{"formula": "InMgMn6C2", "sg": "Fm-3m", "case": "spins ferromagnetic", "xc": "MS2", "remark": "doubtful", "mean atomic volume [A^3/atom]": 13}
{"formula": "PtHfSi", "sg": "Pnma", "case": "-1% biaxial strain in the (001) plane", "xc": "PBEsol", "mean atomic volume [A^3/atom]": 16, "observed": "unstrained PtHfSi (Pnma): volume = 15.91 Å³/atom (diffraction)"}
{"formula": "Zr2HfGeO8", "sg": "P-4m2", "case": "at 10 GPa", "xc": "PBE", "mean atomic volume [A^3/atom]": 11}
{"formula": "perovskite TaKO3", "xc": "r2SCAN", "mean atomic volume [A^3/atom]": 13, "observed": "volume = 12.69 Å³/atom (298 K, diffraction)"}
{"formula": "ReCs2Cl6", "sg": "Fm-3m", "xc": "MACE-MPA-0 (machine-learned potential)", "mean atomic volume [A^3/atom]": 34, "observed": "volume = 29.96 Å³/atom (diffraction)"}
{"formula": "β-FeB", "case": "spins ferromagnetic", "xc": "PBEsol", "mean atomic volume [A^3/atom]": 8, "observed": "FeB (Pnma): volume = 8.23 Å³/atom (300 K, diffraction)"}
{"formula": "HfSi", "sg": "P63/mmc", "xc": "PET-OMat-S (machine-learned potential)", "mean atomic volume [A^3/atom]": 20, "observed": "HfSi (Pnma): volume = 16.97 Å³/atom (diffraction)"}
{"formula": "ordered InSb0.75As0.25", "sg": "Amm2", "xc": "PBE", "mean atomic volume [A^3/atom]": 35}
{"formula": "Ni3PtCo2Fe2", "sg": "P4mm", "case": "-1% uniaxial strain along [001]", "xc": "MACE-MPA-0 (machine-learned potential)", "mean atomic volume [A^3/atom]": 12}
{"formula": "ordered Zr0.5Ti0.5Si", "sg": "Pmmm", "xc": "RPBE", "mean atomic volume [A^3/atom]": 17}
{"formula": "AgMo3", "sg": "P2/m", "case": "+3% uniaxial strain along [100]", "xc": "EAM (force field)", "mean atomic volume [A^3/atom]": 17}
{"formula": "TaSc", "sg": "Pmmn", "xc": "CHGNet 0.3.0 (machine-learned potential)", "mean atomic volume [A^3/atom]": 21}
{"formula": "ordered Si0.5Sn0.5", "sg": "P63mc", "xc": "GFN1-xTB (tight binding)", "mean atomic volume [A^3/atom]": 28}
{"formula": "Mo", "sg": "Fm-3m", "xc": "PBEsol", "mean atomic volume [A^3/atom]": 16, "observed": "Mo (Im-3m): volume = 15.59 Å³/atom (diffraction)"}
{"formula": "ZnPtSr", "sg": "Ima2", "case": "+0.8% biaxial strain in the (001) plane", "xc": "SevenNet-l3i5 (machine-learned potential)", "mean atomic volume [A^3/atom]": 23}
{"formula": "TiMoAl2", "sg": "Pmmm", "xc": "EAM (force field)", "mean atomic volume [A^3/atom]": 17}
{"formula": "TaMo2", "sg": "Fmmm", "xc": "PET-MAD-S 1.6 (machine-learned potential)", "mean atomic volume [A^3/atom]": 16}
{"formula": "In2S2Te", "sg": "I4/mmm", "xc": "r2SCAN", "mean atomic volume [A^3/atom]": 24}
{"formula": "SnPbS2", "sg": "Fd-3m", "xc": "MACE-MPA-0 (machine-learned potential)", "mean atomic volume [A^3/atom]": 26}
{"formula": "GaBAs2", "sg": "R3m", "xc": "SevenNet-0 (machine-learned potential)", "mean atomic volume [A^3/atom]": 18}
{"formula": "WZrO5", "sg": "I4mm", "xc": "PET-OMat-S (machine-learned potential)", "mean atomic volume [A^3/atom]": 20}
{"formula": "Hg2AsCl", "sg": "P3m1", "xc": "PBEsol", "mean atomic volume [A^3/atom]": 26}
{"formula": "AlV3O6", "sg": "R3", "xc": "PBE", "mean atomic volume [A^3/atom]": 10}
{"formula": "Nb5ZrN6", "sg": "R32", "xc": "r2SCAN", "mean atomic volume [A^3/atom]": 11}